crystal; space group; case; method; result; experiment
orthorhombic As3In4P; Pmm2; calcium atom occupying an indium lattice site; r2SCAN+rVV10, against HSE06's band edges; "defect's acceptor level, above the valence-band top 0.06 eV; defect's deepest level, from the nearer band edge 0.06 eV"; -
monoclinic Fe4LaO12Sm3(001); Pm; -; r2SCAN+U; surface energy 1.3 J/m²; -
rhombohedral AlO6Y3; R-3; -; r2SCAN+rVV10; net moment 0.0 μB per atom; -
In3GaO6; R-3; -; HSE06 (on a learned potential's structures, which DFT didn't relax again where its forces were small, with any size correction from that potential's own relaxations, and in HSE06's lattice); migration barrier for interstitial Cu along the easiest path, by HSE06 0.774 eV; -
orthorhombic CaMgPd(101); Pnma; -; r²SCAN; surface energy 0.8 J/m²; -
Gd3Pt5; P-62m; (10-10) surface; r2SCAN+rVV10; work function 3.8 eV; -
tetragonal Cd5OS4; I-4m2; -; G₀W₀@r2SCAN; calculated band gap by G0W0 1.94 eV; -
hexagonal Mo3Se8W; P-6m2; -; rev-vdW-DF2; volume 21 Å³ per atom; -
tetragonal CN2Zn; I-42d; -; r2SCAN+rVV10; calculated band gap 3.8 eV; band gap 4.32 eV (indirect gap)
orthorhombic BCaGaO4; Ccc2; -; HSE06; calculated least direct gap 5.90 eV; -
Ba2Zn(PO4)2; P21/c; (100) surface; r²SCAN; ionization potential 5.7 eV; -
tetragonal Ge2Mn2Y; I4/mmm; -; r²SCAN; "largest atomic moment 3.53 μB; magnetisation 0.00 T; size of the spin polarisation at Fermi level 0.00 %; lead of parallel spins over the best other order -53.4 meV per magnetic atom"; Ge2Mn2Y (phase not stated): ordered moment 1.8 μB (for Mn, 80 K, approximate, common to the compound series, neutron diffraction)
β-AgO3V; Cm; -; an optimally tuned hybrid (PBE-based, with a spin-orbit correction); calculated excess of the least direct gap over the band gap, by the optimally tuned hybrid 0.02 eV; -
tetragonal Ba6HORb2Sb5(103); I4/mcm; -; r²SCAN; surface energy 0.5 J/m²; -
rhombohedral K6PdSi2(0001); R-3m; -; r²SCAN; surface energy 0.2 J/m²; -
orthorhombic NiSiZr; Pnma; -; r2SCAN+rVV10; net moment 0.0 μB per atom; -